Rb2Li2ZrSe4 [No. 21]; CAM-B3LYP; calculated band gap: 6.08 eV
C7H10O5 [No. 1]; HSE06+D3(BJ); calculated band gap: 6.65 eV
La3LuNi4Sn2 [No. 38]; HSE06; calculated band gap: 0.00 eV
LaYAl2O6 [No. 123]; HSE06; calculated band gap: 4.61 eV
AlN [No. 42]; DD-r²SCANH; calculated band gap: 3.22 eV; vs lab value: AlN (P63mc): band gap 6.19 eV (7 K)
stannite Cu2CdGeSe4 [No. 121], uniaxially strained by +2.4% along [110]; HSE06; calculated band gap: 0.78 eV; vs lab value: unstrained Cu2CdGeSe4 (I-42m): band gap 1.29 eV (300 K)
Ti3Ir2NiGa2Si [No. 38]; OFR2; calculated band gap: 0.00 eV
Ga3AlNSb3 [No. 25]; PBEsol; calculated band gap: 0.00 eV
UCo3 [No. 166], (0001) in-plane biaxial strain of +3%; HSE06; calculated band gap: 0.00 eV
Ti3NbAl8 [Cm]; revTPSS; calculated band gap: 0.00 eV
Ni5GaSe2 [No. 139]; HSE06; calculated band gap: 0.00 eV
UPt2In [No. 225]; MS0 (remark: not the ground state); calculated band gap: 0.00 eV
Cr2AuSe4 [Fd-3m], spins up-up-down-down; HSE06; calculated band gap: 0.00 eV
SnC2O4 [No. 15], (001) in-plane biaxial strain of -1.5%; RS-DDH; calculated band gap: 4.57 eV
Ga5AlP2Sb4 [No. 5]; LDA; calculated band gap: 0.42 eV
Mg2Hf2Sc [No. 139]; AM05; calculated band gap: 0.00 eV
Pb2AlNbO6 [No. 225], uniaxially strained by +2.4% along [110]; HSE06; calculated band gap: 3.47 eV
Fe5Ge2 [Ibam], -2% biaxial strain in the (001) plane; HSE06; calculated band gap: 0.00 eV
WPd3 [No. 223]; LDA; calculated band gap: 0.00 eV
Ga2AlN3 [No. 20]; HSE06; calculated band gap: 3.84 eV; vs lab value: Ga2AlN3 (alloy, P63mc): band gap 4.09 eV (film, photoluminescence peak)
K3Zn2F7 [No. 139]; DD-RSH-CAM; calculated band gap: 11.01 eV
W3SiC [No. 63]; PBEsol; calculated band gap: 0.00 eV
Cu6GaSb [No. 25], pressure: 15 GPa; r²SCAN+D3(BJ); calculated band gap: 0.00 eV
Mg2Sc3MnS8 [No. 166], pressure: 1 GPa; HSE06; calculated band gap: 0.00 eV
Co8P8Te5Se3 [No. 1], (001) in-plane biaxial strain of -1%; evGW0@r²SCAN; calculated band gap: 1.15 eV
C2INO [No. 2]; vdW-DF-C09; calculated band gap: 1.72 eV
Mn5Fe [No. 8]; HSE06; calculated band gap: 0.00 eV
BiSbSeTe2 [C2], at 2 GPa; B3LYP; calculated band gap: 0.00 eV
Zr4Pd5In [No. 123], uniaxially strained by -1% along [110]; HSE06; calculated band gap: 0.00 eV
SrSnZr2O6 [No. 146]; DD-r²SCANH; calculated band gap: 4.77 eV
Bi2Te3 [No. 42]; r²SCANh; calculated band gap: 0.99 eV; vs lab value: Bi2Te3 (rhombohedral tetradymite, R-3m): band gap 0.13 eV (earlier experiments)
Pb2Zn2SSe3 [No. 8]; LDA; calculated band gap: 0.00 eV